{"formula": "monoclinic Tl2Hg3S4", "sg": "#15", "xc": "DFT-HSE06", "calculated minimum direct energy gap [eV]": 2.38, "calculated SOC-corrected band gap [eV]": 2.24, "observed": "optical gap = 2.05 eV (at an unstated temperature)"}
{"formula": "tetragonal ZnBeTe2", "sg": "#122", "xc": "r²SCANh", "calculated minimum direct energy gap [eV]": 2.96, "calculated SOC-corrected band gap [eV]": 2.58, "density [g cm⁻³]": 5.39, "energy above the lowest-energy combination of other phases [meV atom⁻¹]": 8}
{"formula": "rhombohedral In6MoO12", "sg": "#148", "xc": "DFT-HSE06", "calculated minimum direct energy gap [eV]": 3.82, "density [g cm⁻³]": 6.98}
{"formula": "Mg3MoN4", "sg": "Pmn21", "xc": "DFT-HSE06", "calculated minimum direct energy gap [eV]": 4.33}
{"formula": "AsTeSe2", "sg": "P1", "xc": "DFT-HSE06", "calculated minimum direct energy gap [eV]": 1.15}
{"formula": "monoclinic Cd2SbAs2I", "sg": "#15", "xc": "DFT-HSE06", "calculated minimum direct energy gap [eV]": 1.94}
{"formula": "stannite Cu2ZnSiTe4", "xc": "r²SCANh", "calculated minimum direct energy gap [eV]": 1.15, "calculated SOC-corrected band gap [eV]": 0.87, "density [g cm⁻³]": 5.72, "energy above the lowest-energy combination of other phases [meV atom⁻¹]": -1, "observed": "band gap = 1.47 eV (stannite, 300 K, direct), density = 5.77 g/cm³ (stannite, 300 K, X-ray)"}
{"formula": "KInSe2", "sg": "I-42d", "xc": "DFT-HSE06", "calculated minimum direct energy gap [eV]": 2.21, "calculated SOC-corrected band gap [eV]": 2.18, "observed": "KInSe2 (C2/c): band gap = 2.71 eV (film, UV/visible spectroscopy), optical gap = 2.71 eV (at an unstated temperature, from a Tauc plot of absorption, on a film)"}
{"formula": "monoclinic MgCd2Te3", "sg": "#9", "xc": "DFT-HSE06", "calculated minimum direct energy gap [eV]": 2.07, "density [g cm⁻³]": 5.02, "energy above the lowest-energy combination of other phases [meV atom⁻¹]": 3}
{"formula": "rhombohedral AlGeO3", "sg": "#148", "xc": "DFT-HSE06", "calculated minimum direct energy gap [eV]": 1.90}
{"formula": "monoclinic MnMo2S4", "sg": "#12", "xc": "DFT-HSE06", "calculated minimum direct energy gap [eV]": 1.10}
{"formula": "orthorhombic (NO2)TaF6", "sg": "#65", "xc": "DFT-HSE06", "calculated minimum direct energy gap [eV]": 6.12}
{"formula": "RbK2Ho(PO4)2", "sg": "P-3m1", "xc": "DFT-HSE06", "remark": "4f levels left out", "calculated minimum direct energy gap [eV]": 6.88}
{"formula": "tetragonal ordered ZnSe0.8S0.2", "sg": "#82", "xc": "DFT-HSE06", "calculated minimum direct energy gap [eV]": 2.64, "observed": "ZnSe0.8S0.2 (P63mc): band gap = 2.84 eV (nanostructure, UV-vis absorption edge)"}
{"formula": "Ca2AsCl", "sg": "R-3m", "xc": "DFT-HSE06", "calculated minimum direct energy gap [eV]": 2.13}
{"formula": "orthorhombic SBT", "sg": "#36", "xc": "DFT-HSE06", "calculated minimum direct energy gap [eV]": 3.78, "calculated SOC-corrected band gap [eV]": 3.77, "observed": "band gap = 3.94 eV (photoconductivity)"}
{"formula": "tetragonal ordered Mg0.25Hg0.5Zn0.25Se", "sg": "#82", "xc": "DFT-HSE06", "calculated minimum direct energy gap [eV]": 1.35, "calculated SOC-corrected band gap [eV]": 1.24}
{"formula": "hafnon (hafnium orthosilicate)", "xc": "DFT-HSE06", "calculated minimum direct energy gap [eV]": 7.63}
{"formula": "Tl2HgSiSe4", "sg": "I-42m", "xc": "r²SCANh", "calculated minimum direct energy gap [eV]": 1.64, "calculated SOC-corrected band gap [eV]": 1.41, "density [g cm⁻³]": 7.17, "energy above the lowest-energy combination of other phases [meV atom⁻¹]": 9, "observed": "density = 7.39 g/cm³ (tetragonal, X-ray density)"}
{"formula": "orthorhombic barium nitridoborate", "sg": "#19", "xc": "DFT-HSE06", "calculated minimum direct energy gap [eV]": 3.75}
{"formula": "Sr5Nb4O15", "sg": "P-3m1", "xc": "DFT-HSE06", "calculated minimum direct energy gap [eV]": 4.24, "calculated SOC-corrected band gap [eV]": 4.16, "density [g cm⁻³]": 5.48, "energy above the lowest-energy combination of other phases [meV atom⁻¹]": 15, "observed": "Sr5Nb4O15 (P-3c1): optical gap = 4.04 eV (at an unstated temperature, from the onset of diffuse reflectance, on a powder), band gap = 4.04 eV (powder, diffuse reflectance onset); Sr5Nb4O15 (phase not stated): density = 5.49 g/cm³ (from XRD lattice parameters)"}
{"formula": "tetragonal Y3Si6N11", "sg": "#100", "xc": "DFT-HSE06", "calculated minimum direct energy gap [eV]": 4.34}
{"formula": "hexagonal perovskite Ba5Ta4O15", "xc": "DFT-r2SCAN", "calculated minimum direct energy gap [eV]": 3.64}
{"formula": "orthorhombic ZnBe2S3", "sg": "#43", "xc": "DFT-HSE06", "calculated minimum direct energy gap [eV]": 4.08}